Zr5CuSn3 (P63/mcm): calculated and measured properties

### Lattice constant a
| source | value | notes |
|---|---|---|
| r2SCAN meta-GGA | 8.647 Å | calculated |
| DFT (PBEsol) | 8.556 Å | calculated |
| DFT (PBE) | 8.672 Å | calculated |
| expt. | 8.6 Å | X-ray diffraction |

### Lattice constant c
| source | value | notes |
|---|---|---|
| DFT (PBEsol) | 5.805 Å | calculated |
| r2SCAN meta-GGA | 5.879 Å | calculated |
| DFT (PBE) | 5.889 Å | calculated |
| expt. | 5.868 Å | X-ray diffraction |